## yttrium orthoaluminate [Imma, no. 74], biaxially strained by -1% in the (001) plane
DFT (PBEsol) results
cell volume per atom: 10 A^3/atom
experiment: unstrained YAlO3 (P63/mmc): volume 12.34 Å³/atom (diffraction)

## Nb3WNi4Si4 [Pm, no. 6], biaxially strained by -2.4% in the (001) plane
DFT (PBEsol) results
cell volume per atom: 13 A^3/atom

## In2GaAlN4 [P3m1, no. 156]
DFT (PBEsol) results
cell volume per atom: 13 A^3/atom

## tin dioxide [Cc, no. 9]
DFT (PBE) results
cell volume per atom: 23 A^3/atom
experiment: SnO2 (P42/mnm): volume 11.92 Å³/atom (diffraction)

## B20 osmium monosilicide
optB88-vdW results
cell volume per atom: 14 A^3/atom
experiment: volume 13.22 Å³/atom (diffraction)

## rocksalt lanthanum monotelluride
DFT (PBE) results
cell volume per atom: 34 A^3/atom
experiment: volume 32.91 Å³/atom (diffraction)

## CdZnSSe [P3m1, no. 156]
DFT (PBE) results
cell volume per atom: 25 A^3/atom

## Cd3SSeTe [Cm, no. 8]
DFT (PBE) results
cell volume per atom: 31 A^3/atom

## Sn2SeTe [R-3m, no. 166]
DFT (PBEsol) results
cell volume per atom: 29 A^3/atom

## Zr2TiMoN4 [I-4m2, no. 119], biaxially strained by +1% in the (001) plane
DFT (r2SCAN) results
cell volume per atom: 11 A^3/atom

## MoSn2 [P6_222, no. 180]
SevenNet-l3i5 (machine-learned potential) results
remark: doubtful: it relaxed to a cell whose proportions differ from the given one's by over 8%
cell volume per atom: 20 A^3/atom

## WMoN2 [P-3m1, no. 164], +1% [0001] uniaxial strain
DFT (PBE) results
cell volume per atom: 10 A^3/atom

## TaTi3Si4 [Pm, no. 6]
PET-MAD-S 1.6 (machine-learned potential) results
cell volume per atom: 15 A^3/atom

## BiMn2ScO6 [R3, no. 146], biaxially strained by -0.8% in the (0001) plane
DFT (PBE) results
cell volume per atom: 12 A^3/atom

## CoRhAs [P-62m, no. 189], at a pressure of 6 GPa
DFT (PBEsol) results
cell volume per atom: 13 A^3/atom
experiment: CoRhAs (Pnma) at ambient pressure: volume 12.99 Å³/atom (diffraction)

## manganese diselenide [Pa-3, no. 205], spin polarisation off
DFT (PBE) results
cell volume per atom: 17 A^3/atom

## Fe2CoNi [Cm, no. 8]
EAM (force field) results
cell volume per atom: 11 A^3/atom

## SnGe2N4 [R3m]
DFT (PBEsol) results
cell volume per atom: 11 A^3/atom

## β′-MgAg
DFT (PBEsol) results
cell volume per atom: 18 A^3/atom
experiment: volume 17.64 Å³/atom (diffraction)

## gold
DFT (PBEsol) results
cell volume per atom: 17 A^3/atom
experiment: volume 16.88 Å³/atom (293 K, diffraction)

## GaAl3As3P [R3m]
DFT (PBEsol) results
cell volume per atom: 22 A^3/atom

## In2GaAsSb2 [Pmn2_1, no. 31], -1.2% [100] uniaxial strain
PET-OMat-S (machine-learned potential) results
cell volume per atom: 32 A^3/atom

## cubic lead titanate
DFT (PBE) results
cell volume per atom: 13 A^3/atom
experiment: PbTiO3 (P4mm): volume 12.68 Å³/atom (298 K, diffraction)

## InAl3P2As2 [Pmm2, no. 25], biaxially strained by +3% in the (010) plane
DFT (PBEsol) results
cell volume per atom: 24 A^3/atom